At the PBEsol+U level, rutile NiF2 (space group P42/mnm) (+1.6% biaxial strain in the (001) plane) shows a net moment of 0.00 μB/atom.
At the DFT (PBE) level, FeNiSbCl (space group P3m1) shows a net moment of 0.60 μB/atom.
According to DFT (r2SCAN), LiScNiF$_6$ (space group P321) has a net moment of 0.22 μB/atom.
According to DFT (PBE), CoNi2WO6 (space group R3) has a net moment of 0.30 μB/atom.
At the DFT (PBE) level, MnFeGe4 (space group I422) (+2% biaxial strain in the (100) plane, other dimensions held) shows a net moment of 0.50 μB/atom.
At the WC level, tulameenite (FePt$_2$Cu) (remark: not the ground state) shows a net moment of 0.99 μB/atom.
At the rev-vdW-DF2 level, Co$_4$Al$_3$Fe (space group P4/mmm) (under biaxial strain of +2% in the (100) plane) shows a net moment of 0.66 μB/atom.
At the DFT (PBEsol) level, bismuth iron oxide (space group R3c) (AFM stacking of FM (0001) layers) shows a net moment of 0.00 μB/atom. In the lab, BiFeO3 (perovskite) shows a saturation moment per atom of 0.01 μB (in a saturating field, 5 K, weak ferromagnetism of canted antiferromagnet, epitaxial film, SQUID magnetometry).
According to DFT (PBEsol), CoAgAl2 (space group P4/mmm) has a net moment of 0.12 μB/atom.
At the DFT (r2SCAN) level, rutile vanadium(IV) oxide (AFM stacking of FM (001) layers) shows a net moment of 0.00 μB/atom.
At the DFT (PBE) level, LaFeO$_2$S (space group P4/mmm) shows a net moment of 0.64 μB/atom.
According to DFT (r2SCAN), PdCo (space group R-3m) (-0.75% biaxial strain in the (0001) plane) (remark: not the ground state) has a net moment of 0.00 μB/atom. Measurements on unstrained PdCo (Fm-3m) find a saturation moment per atom of 1.16 μB (extrapolated to 0 K and infinite field, magnetic induction).
At the DFT (r2SCAN) level, TiCrCN (space group R3m) (remark: not the ground state) shows a net moment of 0.63 μB/atom.
According to DFT (PBEsol), hedenbergite (CaFeSi$_2$O$_6$) (-2.25% axial strain in the [001] direction) has a net moment of 0.40 μB/atom.
According to DFT (LDA), NiAs-type CrTe (space group P63/mmc) (-1.2% biaxial strain in the (11-20) plane) has a net moment of 1.74 μB/atom. In experiments on unstrained CrTe (P63/mmc), the saturation moment per atom is 1.2 μB.
At the DFT (PBE) level, FeNiO2 (space group P4/mmm) (-1.5% biaxial strain in the (001) plane) shows a net moment of 1.50 μB/atom.
According to RPBE, cubic perovskite lanthanum iron oxide has a net moment of 0.63 μB/atom. In the lab, LaFeO3 (orthorhombic perovskite, Pnma) shows a saturation moment per atom of 0.0088 μB (single crystal, in a saturating field, weak ferromagnetic moment of canted antiferromagnet).
At the PW91 level, Hf$_2$CoNi$_3$Si$_4$ (space group C222) (remark: doubtful: the smearing may have much effect on the result) shows a net moment of 0.07 μB/atom.
At the DFT (r2SCAN) level, Rb2Cr6O13 (space group C2/m) shows a net moment of 0.57 μB/atom.
According to DFT (LDA), Sr$_3$Fe$_2$O$_5$Br$_2$ (space group I4/mmm) (+1.5% axial strain in the [001] direction) has a net moment of 0.63 μB/atom.
According to DFT (r2SCAN), Li2Fe3NbO8 (space group Cc) has a net moment of 0.00 μB/atom.
According to hybrid DFT (HSE06), neodymium oxide chloride (space group Cmme) has a net moment of 0.00 μB/atom.
According to DFT (PBEsol), FeCl2 (space group R-3m) (+0.75% biaxial strain in the (0001) plane) has a net moment of 1.33 μB/atom. When unstrained FeCl2 (R-3m) is measured, the saturation moment per atom is 1.467 μB (single crystal, in a saturating field, 4.2 K, saturation magnetisation above the metamagnetic transition).
According to DFT (PBEsol), iron monotelluride (space group Fm$\bar{3}$m) (remark: not the ground state) has a net moment of 1.27 μB/atom.
According to r²SCAN+rVV10, CdCl2-type cobalt dichloride (-1.6% axial strain in the [11$\bar{2}$0] direction) has a net moment of 1.00 μB/atom.
At the hybrid DFT (HSE06) level, Pb$_2$ZrRuO$_6$ (space group Fm$\bar{3}$m) (P = 8 GPa) shows a net moment of 0.20 μB/atom.
According to AM05, Heusler Co2MnSi (space group Fm-3m) (+2.25% shear strain between [110] and [001]) has a net moment of 1.25 μB/atom. Experiment gives unstrained Co2MnSi (L2_1 Heusler, Fm-3m) a saturation moment per atom of 1.23 μB.
At the DFT (PBE) level, CeFeSi (space group P4/nmm) shows a net moment of 0.00 μB/atom.
At the PBE+U level, NaFeAlF$_6$ (space group Imma) shows a net moment of 0.00 μB/atom.
At the DFT (PBEsol) level, Mo$_4$MnFeB$_4$ (space group P4/m) shows a net moment of 0.39 μB/atom.
At the DFT (LDA) level, TiVFe2 (space group P4/mmm) shows a net moment of 0.12 μB/atom.
At the BLYP level, Rh$_6$PtNi (space group P$\bar{6}$m2) shows a net moment of 0.31 μB/atom.